Simulation summary

Task: estimate the HSE result for Ba2NiF6 (P-3m1).
Answer: maximum local spin moment 1.790 Bohr magnetons
In experiments on Ba2NiF6 (tetragonal, I4/mmm), the ordered moment is 1.9 μB (for Ni, 4.2 K).

Task: estimate the WC result for AgAuNiSn (P3m1, no. 156) (at a pressure of 10 GPa).
Answer: mean density of states in a window of roughly ±0.2 eV centred on E_F 0.386 states/eV per atom

Q: What does HSE06+D3(BJ) give for C2H2N2S2 (Pbca, no. 61)?
A: The V/N is 14.0 A^3/atom.
In the lab, it shows a volume of 14.53 Å³/atom (296 K, diffraction).

Q: What does HSE give for LaGaO3 (Pm-3m) (remark: doubtful: it includes the strain energy of another functional's geometry)?
A: The enthalpy of formation is -2.80 eV per atom.

Q: What does GGA-PBEsol give for Ti5Co4Al (P4/mmm) (-1% biaxial strain in the (110) plane) (remark: doubtful)?
A: The mean density of states in a window of roughly ±0.2 eV centred on E_F is 1.044 states/eV per atom, the spin polarisation near the Fermi level is 8.79 % and the E_strain is 2.276 meV atom⁻¹.

Task: estimate the r²SCAN result for Sc3RhCu2Ge3 (Amm2, no. 38).
Answer: enthalpy of formation -0.80 eV per atom

Q: What does MS1 give for CoNi2Cu2Al5 (P4mm, no. 99)?
A: The enthalpy of formation is -0.53 eV per atom.

Task: estimate the HSE result for Mg5Zn (Amm2, no. 38).
Answer: V/N 21.3 A^3/atom

Task: estimate the r²SCAN+D3(BJ) result for SbCl5 (P21/c, no. 14) (at a pressure of 3 GPa).
Answer: harmonic mean of the directional hole effective masses 2.036 m0

Task: estimate the GGA-PBEsol result for DyFe3B2 (P6/mmm, no. 191) (+2.25% shear, axes [11-20] and [0001]).
Answer: mean density of states in a window of roughly ±0.2 eV centred on E_F 1.451 states/eV per atom, spin polarisation near the Fermi level -61.63 %, maximum local spin moment 4.788 Bohr magnetons, E_strain 2.457 meV atom⁻¹ and shearing stress (τ) 3.297 GPa

Q: What does r²SCAN give for C10H6Br2CuI4N2 (P-1, no. 2)?
A: The maximum local spin moment is 0.537 Bohr magnetons.

Q: What does SevenNet-l3i5+D3(BJ) (machine-learned potential) give for K2MoOCl5 (I4mm, no. 107)?
A: The V/N is 25.8 A^3/atom.
In experiments on K2MoOCl5 (Pnma), the volume is 25.21 Å³/atom (diffraction).

Task: estimate the HSE result for LiLa2FeO6 (R-3, no. 148) (+1.5% strain along [0001], no Poisson relaxation) (remark: not the ground state).
Answer: harmonic mean of the directional hole effective masses 1.680 m0, maximum local spin moment 2.729 Bohr magnetons, E_strain 2.009 meV atom⁻¹ and uniaxial stress σ (positive in tension) 3.774 GPa

Q: What does GGA-PBEsol give for Sr2CaNSb (Imma, no. 74)?
A: The bulk elastic modulus is 54 GPa.

Q: What does PET-OMat-S (machine-learned potential) give for ordered InP0.5As0.5 (P-3m1, no. 164)?
A: The V/N is 22.9 A^3/atom.

Q: What does optB88-vdW give for NbRh (P4/mmm, no. 123)?
A: The V/N is 15.9 A^3/atom.
In the lab, it shows a volume of 15.38 Å³/atom (diffraction).

Q: What does r²SCAN give for TiWCo2Si4 (P2/m, no. 10)?
A: The average Co-site bond length (6 nearest neighbors) is 2.374 angstrom.

Q: What does MACE-MPA-0 (machine-learned potential) give for Li4PbP2 (R-3m, no. 166)?
A: The lowest zone-center optical phonon frequency (negative if imaginary) is -49.82 cm⁻¹.

Q: What does r²SCAN give for Pu4LaCo3 (I4/mcm, no. 140) (remark: doubtful)?
A: The mean density of states in a window of roughly ±0.4 eV centred on E_F is 1.623 states/eV per atom, the spin polarisation near the Fermi level is 59.58 %, the G_H is 9.63 GPa, the isotropic Young's modulus in the Voigt–Reuss–Hill (VRH) scheme is 27.10 GPa, the C11 is 82.54 GPa and the C12 is 58.92 GPa.

Q: What does r²SCAN give for TiSiP (P4/nmm, no. 129) (uniaxially strained by +0.5% along [110])?
A: The length of lattice vector a is 3.394 angstrom, the c-axis lattice parameter is 7.706 angstrom, the density is 4.000 g/cm³, the avg. NN distance r_NN is 2.501 angstrom, the shortest Si nearest-neighbour distance is 2.394 angstrom and the longest Si bond length in the first coordination shell is 2.692 angstrom.

Task: estimate the SevenNet-l3i5 (machine-learned potential) result for Ru5Pt4 (I4/mmm, no. 139) (uniaxially strained by +3% along [110]).
Answer: E_strain 6.491 meV atom⁻¹ and uniaxial stress σ (positive in tension) 4.846 GPa

Q: What does LDA give for Heusler NbCo2Al (Fm-3m, no. 225) (at a pressure of 4 GPa)?
A: The total magnetic moment per atom is 0.42 μ_B/atom.
When NbCo2Al (L2_1, Fm-3m) at ambient pressure is measured, the saturation moment per atom is 0.338 μB.

Q: What does HSE give for In3AlN3P (P3m1) (remark: doubtful: it includes the strain energy of another functional's geometry)?
A: The enthalpy of formation is -0.16 eV per atom.

Q: What does r²SCAN give for AgAlS2 (Pna21, no. 33) (+3% strain along [001], no Poisson relaxation)?
A: The calculated energy gap is 2.50 eV.
Experimentally, unstrained AgAlS2 (I-42d) has a band gap of 3.19 eV (single crystal, 300 K, thermoreflectance).